1. LaOAt, neutral At vacancy in a sheet, 24-atom supercell: HSE computed widest gap near the Fermi level 2.442 eV, computed gap between filled and empty levels 0.667 eV, net spin moment of the cell 1 μB, largest spin moment on one atom 0.041 μB
2. monoclinic Zr$_2$Te (#12), (100) slab, 22.8 Å thick film: HSE work function 4.0 eV
3. La8As5S3 (R-3m): r²SCAN+D3(BJ)-ATM formation energy -2.1 eV/atom
4. beta-tellurium trioxide, substitutional Ge on the Te site, on 1 of 8 sublattice sites: WC computed widest gap near the Fermi level 1.130 eV, computed gap between filled and empty levels 0.056 eV [lab value: undoped TeO3 (R-3c): band gap 3.1 eV (reanalysis of a published diffuse reflectance spectrum)]